Compound	Symmetry	System	expt.	Method	Bulk modulus B0 [GPa]
BiIn3Ni2	#42	-	-	PBEsol	93
CsKZn2As2	P-3m1	-	-	PBEsol	34
C4H12Br2CuN20	#104	on the lattice of C4H12Cl2CuN20	-	r2SCAN+D3(BJ)	29
NaMg5	P6/mmm	on the lattice of SrMg5	-	PBEsol	24
Cd2InLiSe4	#121	-	-	PBEsol	41
CrRuTe	#63	at 4 GPa	-	rVV10	85
Ba2MgP2	#36	-	-	PET-MAD-S 1.6 (machine-learned potential)	39
AlB2-type tantalum diboride	-	on the lattice of MoB2	TaB2 (AlB2-type hexagonal, P6/mmm): bulk modulus = 336.3 GPa (powder, equation of state from high-pressure X-ray diffraction)	r2SCAN	371
VPtAl	P63/mmc	on the lattice of MnPtAl	-	r2SCAN	163
Ge3Pd2	#194	-	-	r2SCAN	118
Ga2PdPt3Y2	#156	-	-	MACE-MPA-0 (machine-learned potential)	116
Mg4IrCu3	P4/mmm	-	-	HSE06	84
AgIn3Pt	#10	-	-	PET-OMat-S (machine-learned potential)	68
InN3Ti4	#194	-	-	PBEsol	203
Y4PdCu2Zn	R-3m	-	-	PBEsol	80
Hf3B2	P4/mbm	-	-	PET-OMat-S (machine-learned potential)	155